Computed values

Within MACE-MPA-0 (machine-learned potential), trigonal Ru2Al3 in P-3m1 is found to have a mean atomic volume of 16 Å³ per atom.

Within r2SCAN+D4, monoclinic NaLi2Lu3S6 in C2/m is found to have a m_h* (harmonic average over directions) of 0.632 m₀ and a max. Γ phonon freq. (computed cell) of 300.3 cm-1.

SrMnRuP2 in I-4m2 was studied in GGA-PBEsol (remark: not the ground state), where its compression modulus equals 79 GPa.

Within WC, HfTiMoCo in P4mm (on the lattice of HfTiMoPt) is found to have a net magnetization of 0.1 μ_B/atom.

Within MS1, tetragonal CaTi2Cu3 in P4/mmm (in the unit cell of CaTi2Ir3) is found to have a DOS near E_F (about ±0.2 eV) of 0.685 states/eV per atom, a degree of spin polarisation around E_F of -0.31 % and a largest on-site spin moment of 0.566 Bohr magnetons.

rhombohedral Na3PS3 in R3m was studied in evGW0+BSE, where its binding energy E_b of the lowest-energy direct exciton equals 0.852 eV and its 589 nm refractive index with excitonic contributions included equals 2.103.

Within DFT-LDA, monoclinic ScAlTe3 in P21/m is found to have a calculated minimum direct band gap of 1.000 eV.

monoclinic barium gallate in C2 was studied in r²SCAN, where its mean atomic volume equals 16 Å³ per atom.

Within PET-OMAD-S (machine-learned potential), monoclinic ordered PbS0.5Se0.5 in C2/m ((001) in-plane biaxial strain of -3%, no out-of-plane cell relaxation) is found to have an elastic strain energy of 21.04 meV per atom and an average in-plane stress (σ_xx + σ_yy)/2 (tensile > 0) of -4.489 GPa.

Within r²SCAN, Pt2AgB in R3m is found to have a basal-plane ρλ of 16.30 10⁻¹⁶ Ω m² and a ρλ product along [001] of 17.05 10⁻¹⁶ Ω m².

trigonal Y3Te2Se in P-3m1 was studied in AM05, where its formation energy equals -1.5 eV per atom.

Within r²SCAN, monoclinic K2Pb2S3 in C2/m is found to have a formation energy of -0.9 eV per atom.

Within GGA-PBEsol, trigonal Ca2FeO3 in P-3m1 is found to have a formation energy of -2.3 eV per atom.

rhombohedral aluminum chloride in R-3 (at 6 GPa) was studied in DD-RSH-CAM, where its calculated E_g equals 8.3 eV.

trigonal Ba3SrNb2O9 in P-3m1 (+1.2% equibiaxial strain in (0001)) was studied in r²SCAN, where its frequency of the lowest Γ-point optical mode (negative values denote imaginary frequencies) equals -90.06 cm-1, its direction-averaged optical dielectric constant equals 4.243, its direction-averaged n(0) equals 2.060 and its optical birefringence (extraordinary minus ordinary) equals -0.080.

monoclinic Sc3HfZr2Ir6 in C2/m was studied in PET-MAD-S 1.6 (machine-learned potential), where its mean atomic volume equals 17 Å³ per atom.

LiLaOS in P4/nmm was studied in PET-MAD-S 1.6+D3(BJ) (machine-learned potential), where its orientation-averaged phonon thermal conductivity at 300 K equals 8.392 W/mK, its in-plane (⊥ c) lattice thermal conductivity at 300 K equals 11.37 W/mK, its κ_L along the c axis at 300 K equals 2.436 W/mK and its mean phonon thermal conductivity κ_ph at 300 K, excluding phonon-isotope scattering equals 8.577 W/mK.

Experiment gives unstrained GaPO4 (P3121) a band gap of 7.1 eV. Within DSH, tetragonal gallium phosphate in I-4 (+1.5% uniaxial strain parallel to [110]) is found to have a calculated minimum direct band gap of 10.02 eV.

In the lab, unstrained MnGaGe (P4/nmm) shows a net moment of 0.553 μB/atom (at 4.2 K, from the saturation magnetisation). Within r²SCAN, MnGaGe in P4/nmm (-0.8% uniaxial strain along [100]) is found to have a net magnetization of 1.0 μ_B/atom.

Mg2Sc in Fd-3m was studied in GGA-PBEsol, where its frequency of the lowest Γ-point optical mode (negative values denote imaginary frequencies) equals 101.4 cm-1.

tetragonal Ni2PtCo in P4/mmm was studied in HSE (remark: doubtful: the cell isn't fully relaxed), where its formation energy equals -0.3 eV per atom.

Within MACE-MPA-0 (machine-learned potential), rhombohedral CsRbK2CuAs2 in R3m is found to have a compression modulus of 15 GPa.

Within r2SCAN+D3(BJ)-ATM, monoclinic HfZrSe2Te2 in Cm (-3% equibiaxial strain in (100)) is found to have a mean atomic volume of 27 Å³ per atom.

Ta4Se3S5 in P3m1 was studied in optB88-vdW, where its DOS near E_F (about ±0.4 eV) equals 0.493 states/eV per atom.